How well do first-principles methods describe BiP3O9 (P21/c)?

Volume. Calculations give 13.2 Å³/atom with r²SCAN. Measurements give 13.07 Å³/atom (diffraction).